DFT results

According to PBEsol, w-BN (-3% biaxial strain parallel to (0001)) (remark: without LO-TO splitting) has a maximum zone-center phonon frequency (no LO-TO splitting) of 1163 1/cm. When unstrained BN (hexagonal layered (h-BN), P63/mmc) is measured, the highest zone-centre phonon is 1365 cm⁻¹ (powder, Raman spectroscopy).
At the PET-MAD-S 1.6 (machine-learned potential) level, orthorhombic MoAg [Cmmm] (+0.75% shear deformation between [010] and [100]) (remark: without LO-TO splitting) shows a maximum zone-center phonon frequency (no LO-TO splitting) of 183 1/cm.
According to LDA, cubic ScAlO3 [Pm-3m] (remark: without LO-TO splitting) has a maximum zone-center phonon frequency (no LO-TO splitting) of 914 1/cm.
At the SevenNet-l3i5 (machine-learned potential) level, Fe2PtNi5 [P4/mmm] (remark: without LO-TO splitting) shows a maximum zone-center phonon frequency (no LO-TO splitting) of 252 1/cm.
According to SevenNet-l3i5 (machine-learned potential), trigonal InGa4AlN6 [P3m1] (remark: without LO-TO splitting) has a maximum zone-center phonon frequency (no LO-TO splitting) of 755 1/cm.
According to SevenNet-0 (machine-learned potential), monoclinic PtNiGe [Pm] (remark: without LO-TO splitting) has a maximum zone-center phonon frequency (no LO-TO splitting) of 273 1/cm.
At the CHGNet 0.3.0 (machine-learned potential) level, WC-type MoP (remark: without LO-TO splitting) shows a maximum zone-center phonon frequency (no LO-TO splitting) of 271 1/cm. Measurements on it find a highest zone-centre phonon of 409 cm⁻¹ (single crystal, Raman at room temperature).
According to PBEsol, willemite-II Si3N4 [I-43d] (-2% uniaxial strain along [111]) (remark: without LO-TO splitting) has a maximum zone-center phonon frequency (no LO-TO splitting) of 942 1/cm. Measurements on unstrained Si3N4 (beta, P63/m) find a highest zone-centre phonon of 1045 cm⁻¹ (ceramic, 300 K, micro-Raman).
According to MACE-MPA-0+D3(BJ) (machine-learned potential), α-quartz BeF2 [P3121] (+1.5% biaxial strain in the (0001) plane) (remark: without LO-TO splitting) has a maximum zone-center phonon frequency (no LO-TO splitting) of 816 1/cm.
According to PBEsol, nitratine (NaNO3) (-0.75% biaxial strain parallel to (0001)) (remark: without LO-TO splitting) has a maximum zone-center phonon frequency (no LO-TO splitting) of 1413 1/cm. Measurements on NaNO3 (R-3c) find a highest zone-centre phonon of 1384 cm⁻¹ (powder, film, micro-Raman).
According to PET-MAD-S 1.6 (machine-learned potential), In2Ga2PBi3 [Pmm2] (remark: without LO-TO splitting) has a maximum zone-center phonon frequency (no LO-TO splitting) of 295 1/cm.
According to PBEsol, monoclinic TiSiO4 [C2] (remark: without LO-TO splitting) has a maximum zone-center phonon frequency (no LO-TO splitting) of 1167 1/cm.